HSE06 run on ordered Ba0.5Ca0.5S (R-3m, rhombohedral), lattice fixed to that of SrCaS2 finished: calculated bandgap energy = 2.79 eV
vdW-DF-cx run on BaPt2Au4 (I4/mmm, tetragonal) finished: calculated bandgap energy = 0.00 eV
LC-ωPBE run on LiPbIrH6 (F-43m, cubic) finished: calculated bandgap energy = 7.43 eV
B3PW91 run on tantalum pentoxide (Cmmm, orthorhombic), at a pressure of 3 GPa finished: calculated bandgap energy = 3.89 eV; vs experimental value: Ta2O5 (phase not stated) at ambient pressure: band gap 4.2 eV (300 K)
HSE06 run on CoGa (R-3m) finished: calculated bandgap energy = 0.00 eV
HSE06 run on CdHgZn2S4 (Cm), +1.5% uniaxial strain along [010] finished: calculated bandgap energy = 2.06 eV
PBEsol run on Rh4Bi4Se3S (R3), +1.6% uniaxial strain along [11-20] (remark: doubtful: the gap is so narrow that the bands may be crossed or inverted) finished: calculated bandgap energy = 0.14 eV
HSE06 run on Ba2RuAlO6 (Fm-3m, cubic), +1.5% [110]/[001] shear strain (remark: not the ground state) finished: calculated bandgap energy = 1.88 eV
DSH run on CsLiCdTe2 (I-4m2, tetragonal) finished: calculated bandgap energy = 2.82 eV
HSE06 run on Zr2PdAu3Al2 (P3m1, trigonal) finished: calculated bandgap energy = 0.00 eV
LDA run on HfV4W (F-43m) finished: calculated bandgap energy = 0.00 eV
HSE06 run on V2TiO5 (Cmcm), on the lattice of Al2TiO5 (remark: doubtful) finished: calculated bandgap energy = 1.20 eV
vdW-DF run on BaCdAu2Zn (F222) finished: calculated bandgap energy = 0.00 eV
mBEEF run on Cu2ZnGeS2Te2 (Fmm2), at 4 GPa finished: calculated bandgap energy = 0.00 eV
BEEF-vdW run on CsAcSeTe (R3m, rhombohedral) finished: calculated bandgap energy = 2.08 eV
HSE06 run on Hf2CSe (P63/mmc) finished: calculated bandgap energy = 0.00 eV
HLE17 run on CrB-type zirconium monosilicide, +2.4% [010] uniaxial strain finished: calculated bandgap energy = 0.00 eV; vs experimental value: unstrained ZrSi (B27, Pnma): band gap 0 eV (metallic, no gap)
PBE0-1/3 run on CdMg2SSe2 (Imm2, orthorhombic) finished: calculated bandgap energy = 4.30 eV
BEEF-vdW run on ordered In0.75Al0.25As0.5Sb0.5 (Cmm2, orthorhombic) finished: calculated bandgap energy = 0.00 eV
HSE06 run on Pd4Zn2CdSn (P4/mmm, tetragonal) finished: calculated bandgap energy = 0.00 eV
HSEsol run on Cs2PtCl6 (Fm-3m) finished: calculated bandgap energy = 3.54 eV; vs experimental value: optical gap 2.16 eV (powder)
r2SCAN run on VZn3Cu2 (P4/mmm) finished: calculated bandgap energy = 0.00 eV
HSE06 run on tin monoxide (Pca21, orthorhombic), at a pressure of 2 GPa finished: calculated bandgap energy = 2.11 eV; vs experimental value: SnO (P4/nmm) at ambient pressure: band gap 0.7 eV
evGW0@r2SCAN run on CaMg2Se3 (Immm, orthorhombic) finished: calculated bandgap energy = 3.72 eV